{"compound": "CGe13Si2", "space_group": "P3m1", "method": "r2SCAN", "cell volume per atom [Å³/atom]": 21.1}
{"compound": "Fe5Ga", "space_group": "Cmmm", "method": "r2SCAN", "cell volume per atom [Å³/atom]": 12.1}
{"compound": "AgAl", "space_group": "Cmmm", "expt.": "AgAl (R-3m): volume = 17.18 Å³/atom (diffraction)", "method": "SCAN", "cell volume per atom [Å³/atom]": 18.7}
{"compound": "In5P2As3", "space_group": "I-4m2", "system": "+0.8% biaxial strain in the (110) plane", "method": "HSE06", "cell volume per atom [Å³/atom]": 27.5}
{"compound": "TiCoCuIr", "space_group": "F-43m", "method": "LDA", "cell volume per atom [Å³/atom]": 12.4}
{"compound": "Rb2BaZn2S4", "space_group": "P-1", "system": "P-1 order with 50% unlike pairs", "method": "r2SCAN", "cell volume per atom [Å³/atom]": 28.1}
{"compound": "YPd2Sn2", "space_group": "P4/nmm", "method": "HSEsol", "cell volume per atom [Å³/atom]": 20.9}
{"compound": "CsBH2F2", "space_group": "P-4m2", "system": "Pmm2-type order, 67% pairs of dissimilar atoms", "method": "r2SCAN", "cell volume per atom [Å³/atom]": 17.5}
{"compound": "TiBi", "space_group": "P6_3/mmc", "system": "initial structure: NiAs type", "method": "OFR2", "cell volume per atom [Å³/atom]": 23.3}
{"compound": "BaSr3Ce2O6", "space_group": "C2", "method": "PBEsol", "cell volume per atom [Å³/atom]": 16.7}
{"compound": "CoPd5", "space_group": "R32", "system": "-3% biaxial strain in the (0001) plane", "method": "MEAM (force field)", "cell volume per atom [Å³/atom]": 13.5}
{"compound": "TlLi2BiCl6", "space_group": "R-3", "system": "at a pressure of 2 GPa", "method": "SevenNet-0 (machine-learned potential)", "cell volume per atom [Å³/atom]": 26.9}
{"compound": "oxygen difluoride", "space_group": "Pnma", "system": "at a pressure of 8 GPa", "method": "rev-vdW-DF2", "cell volume per atom [Å³/atom]": 10.2}
{"compound": "Zn2Hg2SSe3", "space_group": "R3m", "method": "r²SCAN+rVV10", "cell volume per atom [Å³/atom]": 24.7}
{"compound": "MgYCu4", "space_group": "F-43m", "method": "HSE06", "cell volume per atom [Å³/atom]": 15.9}
{"compound": "Gd3NbO7", "space_group": "C2221", "method": "SevenNet-0+D3(BJ) (machine-learned potential)", "cell volume per atom [Å³/atom]": 13.9}